First-principles data

Ge2Sb4Se3Te5 (Cm); rev-vdW-DF2 (remark: doubtful); effective mass of electrons 0.14 m_e
(100) tetragonal AsGa3Sb2 surface (I-4m2), t_film = 8.4 Å; PBE+D3(BJ); electron affinity χ 4.1 eV
Na4ZrCO6 (C2), (100) surface, 14.0 Å film; GGA-PBE; mean nearest-neighbour distance 1.826 Å; slab thickness between the outermost nuclei 12.45 Å; separation of the closest pair of atoms 1.288 Å
trigonal Hg2MgN2 (P-3m1), neutral missing mercury atom, 35-site supercell, all Δμ = 0 relative to the elemental phases; DFT-LDA (remark: doubtful: it includes the strain energy of another functional's geometry); formation energy 1.8 eV
orthorhombic As3In4Sb (Pmm2); PET-MAD-S 1.6 (machine-learned potential); cell volume per atom 30 Å^3/atom
6H-SiC (P63mc); GGA-PBEsol; length of lattice vector a 3.084 Å; lattice parameter c 15.13 Å; vs experimental value: a = 3.08 Å (wurtzite, 6-layer polytype, listed c/a implies six-layer (6H) cell)
MgZnCd3O5 (Cm); SevenNet-l3i5 (machine-learned potential); ΔE_mix vs. Cm MgZn4O5 and Cm MgCd4O5 10.10 meV per atom
monoclinic HfS8Ti2Zr (P2/m); SevenNet-0+D3(BJ) (machine-learned potential); bulk modulus B_0 48 GPa
W4TeS7, sheet; GGA-PBEsol; mixing energy relative to isostructural WTe2 and WS2 sheets -2.231 meV per atom
monoclinic C2Hf3N4Ti3 (Cm), neutral missing hafnium atom (next to 3 C and 3 N), 36-site supercell, all Δμ = 0 relative to the elemental phases; GGA-PBEsol; formation energy 5.2 eV
chalcopyrite ZnSnAs2 (I-42d), (110) surface, 10.3 Å film; HSE; electron affinity χ 4.3 eV
hexagonal Ge3N8Si3 (P-6), neutral germanium interstitial, cell size N_atoms = 28; rSCAN; calculated largest eigenvalue gap in the neighborhood of the Fermi level 2.939 eV; calculated ε(lowest unoccupied) − ε(highest occupied) 0.455 eV
orthorhombic GeO8Ti3 (C222), substitutional nitrogen impurity at the oxygen site (site 1 of 3), doped with 12.5% nitrogen; GGA-PBEsol; calculated largest eigenvalue gap in the neighborhood of the Fermi level 1.307 eV; calculated ε(lowest unoccupied) − ε(highest occupied) 0.000 eV
(100) tetragonal NbP surface (I4_1md), t_film = 10.0 Å; HSE (remark: doubtful: the step to a band edge, which was taken from another method's bands, may not hold here); calculated electronic band gap 0.2 eV; vs experimental value: bulk NbP (non-centrosymmetric tetragonal, I41md): band gap 0 eV (metallic, no gap)
orthorhombic GeSc2SeTe3 (Imm2); HSE03; calculated minimum direct energy gap 0.866 eV
kotulskite (PdTe), (11-20) surface plane, t_film = 8.4 Å; GGA-PBE; surface formation energy 0.4 J m-2
LuScAs2 (P4/mmm); PET-MAD-S 1.6 (machine-learned potential); cell volume per atom 22 Å^3/atom
rhombohedral Ga2In2SSe3 (R3m); PBE+D3(BJ); calculated largest eigenvalue gap in the neighborhood of the Fermi level 0.390 eV; calculated ε(lowest unoccupied) − ε(highest occupied) 0.390 eV
Sc2InGaN4 (P2/m), Sn substituting for Ga, 1 in 4; GGA-PBE; calculated largest eigenvalue gap in the neighborhood of the Fermi level 1.567 eV; calculated ε(lowest unoccupied) − ε(highest occupied) 0.000 eV
(110) CaF2-type Al2Pt surface, t_film = 12.6 Å; PW91 (remark: doubtful); average DOS within approximately ±0.2 eV of the Fermi level 0.393 states/eV per atom
Al3GaN4, sheet; HSE; electron affinity χ 2.1 eV
rhombohedral AlMgO4Sc (R3m); DFT-LDA; m_h* (harmonic average over directions) 1.959 m_e
monoclinic GeN4Si2 (Cc), neutral nitrogen interstitial, cell size N_atoms = 28; PBE+D3(BJ); total magnetic moment per cell 1 Bohr magnetons; largest local spin magnetic moment μ_spin 0.457 Bohr magnetons
hexagonal ClCu2N2Sc (P-6m2); r²SCAN; length of lattice vector a 3.196 Å; lattice parameter c 8.724 Å
InAlCTe (R3m), (11-20) surface, 7.2 Å film; GGA-PBE; surface formation energy 0.2 J m-2
(110) L21 InMnNi2 surface, t_film = 4.3 Å; GGA-PBE; mean nearest-neighbour distance 2.510 Å; slab thickness between the outermost nuclei 2.836 Å; separation of the closest pair of atoms 2.451 Å
hexagonal NbSSe (P6_3mc), sheet, layer number N = 1; DFT-LDA; average DOS within approximately ±0.2 eV of the Fermi level 0.906 states/eV per atom
AlSb, (11-20) film, about 11 Å thick, with arsenic in place of the outermost antimony; LAK; valence band maximum below the vacuum level 5.5 eV
(100) monoclinic B2CoNi surface (C2/m), t_film = 3.6 Å; GGA-PBEsol; surface formation energy 2.5 J m-2
monoclinic GeSi (C2/c); GGA-PBEsol; formation energy 0.1 eV/atom
(100) orthorhombic GePt2Si surface (Pmn2_1), t_film = 7.2 Å; WC; work function φ 4.8 eV
trigonal K3O9Sb2Ta (P-3m1), neutral missing oxygen atom (next to 1 Sb and 1 Ta), 30-site supercell, all Δμ = 0 relative to the elemental phases; DFT-LDA; formation energy 3.8 eV